DFT results

formula; space group; case; functional; remark; volume per atom [Å^3/atom]; lab value
Nb₂W₃Mo₄; P3̄m1; +0.5% isotropic strain within the (0001) plane; HSE06 hybrid DFT; -; 16.1; -
ordered W₀.₅Mo₀.₅Pt; Cmmm; -; MS2; -; 15.0; -
MgCdZn₂Te₃S; Cm; -; r2SCAN meta-GGA; -; 28.7; -
Pt₃Ge₂; Cmcm; -; r2SCAN meta-GGA; -; 16.2; Pt3Ge2 (Pnma): volume = 15.83 Å³/atom (diffraction)
ordered InP₀.₂₅As₀.₇₅; Pm; -; PET-OMAD-S (machine-learned potential); -; 27.5; -
Co₂Cd₂Ge; P3̄m1; -; rMS-RPBEl; -; 15.9; -
AgCu₂SbTe₄; I4̄2m; -; PET-OMat-S (machine-learned potential); -; 30.3; -
Al₃NiPt₄; I4/mmm; -; PET-OMat-S (machine-learned potential); -; 14.2; -
AgTlSiSe₄; I4̄; -; MS1; -; 26.9; -
HfRuCoAl; F4̄3m; -; DFT-LDA; -; 13.7; -
Ag₂HgSnSe₂S₂; C2; -; HSE06 hybrid DFT; -; 26.5; -
Cs₃PS₃; R3m; -; AM05; -; 36.7; -
K₂MoF₅; P4/mmm; -; DFT-LDA; not the ground state; 16.7; -
Sc₂Te; I4/mmm; -; HISS; -; 22.4; -
HfMo₃; P4/mmm; -; r2SCAN+SOC; -; 16.6; -
HgPb₃Se₃Te; R3m; pressurized to 8 GPa; r2SCAN meta-GGA; -; 24.6; -
Ca₂CuO₃; Immm; -1% isotropic strain within the (100) plane; HSE06 hybrid DFT; -; 12.3; unstrained Ca2CuO3 (Immm): volume = 12.56 Å³/atom (diffraction)
MgPt₆Ga; P4/mmm; -; HSE06 hybrid DFT; -; 14.9; -
Pt₂CuAl; P4/mmm; -; optPBE-vdW; -; 14.3; -
VP; Cmcm; -; r2SCAN meta-GGA; -; 12.6; VP (P63/mmc): volume = 13.62 Å³/atom (diffraction)
TiCuAl₂; Fm3̄m; -; r2SCAN+D3(BJ)-ATM; -; 14.4; -
pseudocubic Si3P4; P-43m; -; vdW-DF; -; 20.0; -
B2 ScRu; Pm-3m; -; DFT-LDA; -; 15.4; volume = 16.43 Å³/atom (diffraction)
PdCu; R3̄m; -; r2SCAN+D3(BJ)-ATM; -; 13.3; PdCu (Pm-3m): volume = 13.34 Å³/atom (diffraction)